1. Cd$_{5}$Mg$_{2}$STe$_{6}$ (Cm): r²SCAN volume 33 Å³/atom
2. Ca$_{5}$P$_{8}$ (C2/m), (001) in-plane biaxial strain of +2%: GGA-PBEsol volume 22 Å³/atom
3. BiTlF6 (Fm-3m): PET-OMat-S (machine-learned potential) volume 22 Å³/atom
4. Cu$_{3}$AuZn (C2/c): GGA-PBEsol volume 13 Å³/atom
5. YLiGa (C2/m): HSE12s+SOC volume 21 Å³/atom
6. C$_{2}$H$_{10}$N$_{2}$OSe$_{3}$W (P2$_{1}$/c): rVV10 volume 12 Å³/atom
7. Cs3RbLi2BiAs (P3m1): MACE-MPA-0 (machine-learned potential) volume 43 Å³/atom
8. 1T-titanium(IV) selenide (P-3m1), under uniaxial strain of -1.5% in the [1-100] direction: rev-vdW-DF2 volume 21 Å³/atom; vs experiment: unstrained TiSe2 (P-3m1): volume = 21.80 Å³/atom (diffraction)